* alpha-B6O, -4.5% uniaxial strain along [0001]: DFT-r2SCAN lattice constant a 5.396 angstrom, c 11.73 angstrom, ρ_calc 2.725 g/cm^3, ⟨d_NN⟩ 1.559 angstrom, shortest O–neighbor distance in the first coordination shell 1.497 angstrom, distance from O to its farthest first-shell neighbor 1.497 angstrom; vs observed: unstrained B6O (B4C type, R-3m): density = 2.65 g/cm³ (powder, calculated from cell for B12O2, X-ray density); unstrained B6O (R-3m): a = 5.367, c = 12.325 Å
* wolframite-type MgWO4, -2% biaxial strain in the (010) plane: DFT-PBEsol V/N 10.7 Å³/atom; vs observed: unstrained MgWO4 (P2/c): volume = 10.98 Å³/atom (diffraction)
* Pb5Se2Te3 in R-3m: DFT-PBEsol enthalpy of formation -0.44 eV atom⁻¹
* rhombohedral MnS in R-3m, No. 166, -3.6% biaxial strain in the (0001) plane, other dimensions held: SevenNet-0 (machine-learned potential) energy difference ΔE with respect to the unstrained lattice 20.24 meV atom⁻¹, half-trace of the in-plane stress tensor (compression negative) -5.667 GPa
* trigonal Mg2SiO4 in P-3m1, No. 164, -1.5% biaxial strain in the (10-10) plane: HSE06+D3(BJ) theoretical smallest direct gap 6.738 eV; vs observed: unstrained Mg2SiO4 (forsterite, Pnma): band gap = 8.4 eV (single crystal)
* trigonal InGaAlAs3 in P3m1, No. 156: GW (G0W0 from PBE) theoretical E_gap 0.61 eV
* monoclinic Hf2SnPtS8 in P2/m, No. 10: HSE06@PBE theoretical smallest direct gap 1.578 eV
* trigonal TiSnS3Te in P3m1, No. 156, -0.5% biaxial strain in the (0001) plane: PBE+D3(BJ) V/N 22.3 Å³/atom
* GaCl3, 2D form: DFT-r2SCAN E_vac − E_VBM 8.33 eV
* tetragonal Ba2CoMoO6 in P4/mmm, No. 123: DFT-PBE theoretical E_gap 0.00 eV
* monoclinic AlCl3 in C2/m, No. 12, at 1 GPa: PBE+D3(BJ) V/N 21.3 Å³/atom; vs observed: AlCl3 (C2/m) at ambient pressure: volume = 22.09 Å³/atom (diffraction)
* tetragonal CdPb4Se5 in I-4m2, No. 119: PET-MAD-S 1.6 (machine-learned potential) frequency of the lowest Γ-point optical mode (negative values denote imaginary frequencies) -44.12 cm-1
* ZrSSe in C2/m: DFT-HSE06 theoretical E_gap 0.84 eV; vs observed: ZrSSe (P-3m1): band gap = 1.46 eV (single crystal, n-type, approximate)
* tetragonal Sr2TiMnO6 in P4/mmm, No. 123, +1.2% uniaxial strain along [110]: PET-OMat-S (machine-learned potential) (remark: not the ground state) energy difference ΔE with respect to the unstrained lattice 1.334 meV atom⁻¹, uniaxial stress σ (positive in tension) 2.917 GPa
* tetragonal Ti3TaNb4Ru8 in P4mm, No. 99: DFT-PBE V/N 15.4 Å³/atom
* orthorhombic Ga3P2As in C222, No. 21: DFT-PBE enthalpy of formation -0.39 eV atom⁻¹
* Sc4AlN5 in C2/m, +2% biaxial strain in the (010) plane: DFT-PBE energy difference ΔE with respect to the unstrained lattice 11.93 meV atom⁻¹, half-trace of the in-plane stress tensor (compression negative) 8.654 GPa
* tetragonal CuO in P42/mmc, No. 131: DFT-PBE (remark: without LO-TO splitting) highest optical phonon frequency at Γ 517 cm-1; vs observed: CuO (monoclinic (tenorite), C2/c): highest zone-centre phonon = 625 cm⁻¹ (powder, 300 K, Raman spectroscopy)
* trigonal WMoSe3Te in P3m1, No. 156, -0.75% uniaxial strain along [11-20]: rev-vdW-DF2 theoretical E_gap 0.72 eV
* trigonal PbCdSSe in P3m1, No. 156, -1% uniaxial strain along [11-20]: DFT-r2SCAN hole effective mass (harmonic mean over directions) 0.526 m_0, energy difference ΔE with respect to the unstrained lattice 0.505 meV atom⁻¹, uniaxial stress σ (positive in tension) -0.586 GPa
* tetragonal ordered Sc0.5Al0.5N in P4/mmm, No. 123, +4.5% shear strain between [100] and [001]: vdW-DF-C09 CBM effective mass 0.21 m_0
* carobbiite (KF), at 12 GPa: DFT-r2SCAN lattice constant a 4.972 angstrom, ρ_calc 3.140 g/cm^3, ⟨d_NN⟩ 2.486 angstrom, shortest F–neighbor distance in the first coordination shell 2.486 angstrom, distance from F to its farthest first-shell neighbor 2.486 angstrom, volume change -18.22 %; vs observed: KF (carobbiite, Fm-3m) at ambient pressure: density = 2.48 g/cm³; KF (sodium chloride structure, Fm-3m) at ambient pressure: a = 5.33 Å (298 K)
* cubic Ca3Co8Sb4 in Fm-3m, No. 225: DFT-PBE V/N 17.0 Å³/atom
* rhombohedral ScAlO3 in R3, No. 146: SevenNet-l3i5 (machine-learned potential) modulus of rigidity (Hill average) 89.22 GPa, E_VRH 225.8 GPa, elastic tensor component C11 349.9 GPa, elastic tensor component C12 131.1 GPa, elastic tensor component C13 65.13 GPa, elastic tensor component C33 255.5 GPa; vs observed: ScAlO3 (perovskite, Pnma): shear modulus = 140 GPa (isotropic aggregate value)